Computed values

Calculations on Sr4TeSe3 (No. 221) with DFT-PBE yield a calculated band gap Eg of 2.00 eV.
Calculations on a 2D form of TaNbS4 (No. 10) (1L) with RPBE yield a calculated band gap Eg of 0.00 eV.
Calculations on a 2D form of W2S3Te (No. 31) (4-layer) with DFT-PBE yield a calculated band gap Eg of 0.00 eV.
Calculations on a sheet of α-SnSe (Pnma) (2 layers) with LAK yield a calculated band gap Eg of 1.28 eV. Experiment gives SnSe (alpha phase monolayer, staggered black-phosphorus type, Pnma) a band gap of 2.12 eV (monolayer, film, 4.2 K, scanning tunneling spectroscopy).
Calculations on InGaO3 (No. 155) with PBE0@PBE yield a calculated band gap Eg of 3.62 eV. As measured, InGaO3 (β-Ga2O3 type, C2/m) has a band gap of 3.3 eV (approximate).
With HSE06@PBE, we obtain for the (100) surface of GaAl4As5 (No. 44) (6.0 Å thick layer) a calculated band gap Eg of 0.83 eV.
With revPBE, we obtain for LuBiAl2O6 (No. 146) a calculated band gap Eg of 3.05 eV.
Calculations on the (11-20) surface of MgZnO2 (No. 156) (9.9 Å thick layer) with DFT (LDA) yield a calculated band gap Eg of 1.88 eV. Experiment gives Mg0.5Zn0.5O (alloy) a band gap of 4.5 eV (film, metastable solid solution).
Calculations on the (11-20) surface of PbSnS2 (No. 166) (4.2 Å thick layer) with HSEsol yield a calculated band gap Eg of 2.08 eV. When bulk PbSnS2 (Pnma) is measured, the optical gap is 1.05 eV.
With HSE06@PBE, we obtain for a 2D form of InGaSeTe (No. 156) (2-layer) a calculated band gap Eg of 1.11 eV.
With DFT-PBEsol, we obtain for FeCoB (No. 69) a calculated band gap Eg of 0.00 eV.
With HSE06@PBE, we obtain for the (100) surface of SiGeO4 (No. 113) (6.5 Å thick layer) a calculated band gap Eg of 4.67 eV.
With HSE06@PBE, we obtain for AlB2N3 (No. 119) a calculated band gap Eg of 4.58 eV.
Calculations on a 2D form of CdZnP2S6 (No. 5) (2-layer) with DFT (LDA) yield a calculated band gap Eg of 1.92 eV.
With revPBE+D3(BJ), we obtain for zinc blende AlP (No. 216) a calculated band gap Eg of 1.59 eV. When it is measured, the band gap is 2.45 eV (300 K, indirect absorption edge).
With revPBE, we obtain for rutile GeO2 (P42/mnm) a calculated band gap Eg of 1.27 eV. When GeO2 (P42/mnm) is measured, the band gap is 4.68 eV (rutile).